- Cd₃Zn₂Se₂Te₃ [R3m], +4.5% shear strain between [1-100] and [0001]: HSE06 hybrid DFT calculated E_g (direct) 1.200 eV
- PbFCl-type BiOBr: rev-vdW-DF2 calculated E_g (direct) 2.285 eV; vs experiment: smallest direct gap 3.0 eV (293 K, optical absorption)
- CSe₂ [Cmce], at 3 GPa: HISS calculated E_g (direct) 2.296 eV, hole conductivity effective mass (directional harmonic mean) 0.440 mₑ
- AgAlO2 [Pna21], +0.5% biaxial strain in the (001) plane: HSE06 hybrid DFT calculated E_g (direct) 2.651 eV, median optical transition energy E_med 10.01 eV
- anatase TiO2 [I41/amd], +2.25% shear strain between [001] and [100]: BLYP calculated E_g (direct) 2.358 eV; vs experiment: unstrained TiO2 (anatase, I41/amd): smallest direct gap 3.5 eV
- HfSnS₄ [C2/m], -3% biaxial strain in the (100) plane: r²SCAN+D3(BJ) calculated E_g (direct) 1.385 eV
- PCl₂ [P-1]: GW (G0W0@PBE) calculated E_g (direct) 4.692 eV
- GaSe₂ [P1], +1.6% uniaxial strain along [100]: DFT-LDA calculated E_g (direct) 0.500 eV
- Na₂LiAg₃C₆ [R32]: BEEF-vdW calculated E_g (direct) 2.792 eV
- In3GaTe4, sheet, +0.75% uniaxial strain along a shortest lattice vector: HSE06@PBE calculated E_g (direct) 1.923 eV
- MgZrO₃ [P4mm]: PBE0 calculated E_g (direct) 4.922 eV
- SNF₃ [Pnma], at 4 GPa: r2SCAN meta-GGA calculated E_g (direct) 5.243 eV
- SrMg₄O₅ [C2/m], +1.5% biaxial strain in the (001) plane: r2SCAN meta-GGA calculated E_g (direct) 4.142 eV
- SnF₄ [C2/c]: mBJ calculated E_g (direct) 5.543 eV
- C₅H₉NO₃S [P1]: mBEEF calculated E_g (direct) 4.739 eV
- Ga4NP2As [Cm], +1.5% uniaxial strain along [001]: HSE06 hybrid DFT calculated E_g (direct) 0.348 eV
- PtSSe [P63mc]: revPBE0 calculated E_g (direct) 2.252 eV
- stannite Cu₂ZnGeSe₄ [I-42m], +2.25% biaxial strain in the (110) plane, other dimensions held: HSE06 hybrid DFT calculated E_g (direct) 0.720 eV, strain energy 10.10 meV/atom, average in-plane normal stress (+ tensile, − compressive) 3.154 GPa; vs experiment: unstrained Cu2ZnGeSe4 (I-4): band gap 1.38 eV (powder, diffuse reflectance)
- Li₂Ba₂BiSb [Imma], -1% biaxial strain in the (001) plane: evGW@r²SCAN calculated E_g (direct) 0.756 eV
- TlCu₂InCl₆ [R-3], -2.25% uniaxial strain along [11-20], other dimensions held: N12 calculated E_g (direct) 1.502 eV
- HgCdSeTe [P-4m2]: r²SCAN0 calculated E_g (direct) 1.305 eV
- Mg₂Ge₂P₃As [C2]: HSE06 hybrid DFT calculated E_g (direct) 2.034 eV, G_H 33.90 GPa, Hill-averaged Young's modulus 87.37 GPa, isotropic Poisson ratio (VRH) 0.289, longitudinal sound velocity v_l (polycrystalline) 5.869 km s⁻¹, S-wave velocity of the polycrystalline material 3.199 km s⁻¹
- NiPtO₄ [P-3m1]: r²SCAN+SOC calculated E_g (direct) 0.659 eV
- Cs4Au2AsP [Amm2]: M06 calculated E_g (direct) 2.141 eV
- MgZn₃SeTe₃ [Amm2]: GGA-PBEsol calculated E_g (direct) 0.631 eV
- Bi₂TaAsO₈ [P2/c]: HSE06 hybrid DFT calculated E_g (direct) 4.895 eV
- Sn₃Zn₃Se₄Te₂ [P3m1]: HLE17 (remark: doubtful: the gap is so narrow that the bands may be crossed or inverted) calculated E_g (direct) 0.547 eV
- CsRb₂ReO₄ [I-4]: evGW0@r²SCAN calculated E_g (direct) 4.917 eV
- In₃AlP₂As₂ [Cmm2]: QSGW calculated E_g (direct) 1.659 eV
- K3NaCl8F4 [I4/mmm]: LAK calculated E_g (direct) 2.999 eV
- CdHgZn₆Te₈ [Cm], +3% uniaxial strain along [010], other dimensions held: HSE06 hybrid DFT calculated E_g (direct) 1.390 eV
- C₇H₈Se [P2₁], at 2 GPa: DD-r²SCANH calculated E_g (direct) 5.239 eV